First-principles data

formula & space group & system & measured & method & remark & atomic volume [Å³/atom] \\
\hline
WNb$_{2}$ & #164 & - & - & DFT (PBEsol) & - & 16.7 \\
ZrSn$_{3}$O$_{6}$ & #123 & - & - & DFT-LDA & - & 13.5 \\
ordered FeS$_{0.5}$Se$_{0.5}$ & #187 & at 2 GPa & - & DFT (PBEsol) & - & 12.5 \\
TiTaAl$_{2}$ & #156 & - & - & EAM (force field) & doubtful: it relaxed to a cell whose proportions differ from the given one's by over 8% & 17.5 \\
RuSnS$_{4}$ & #65 & - & - & DFT (PBE) & - & 21.2 \\
ordered Ba$_{0.5}$Sr$_{0.5}$HfO$_{3}$ & #123 & P4/mmm order with 33% unlike pairs & - & r2SCAN meta-GGA & - & 14.1 \\
AlB$_{5}$N$_{3}$P$_{3}$ & #38 & at 3 GPa & - & r2SCAN+rVV10 & - & 11.6 \\
LiBaB$_{3}$S$_{6}$ & #9 & - & volume = 22.00 Å³/atom (diffraction) & DFT (PBE) & - & 23.2 \\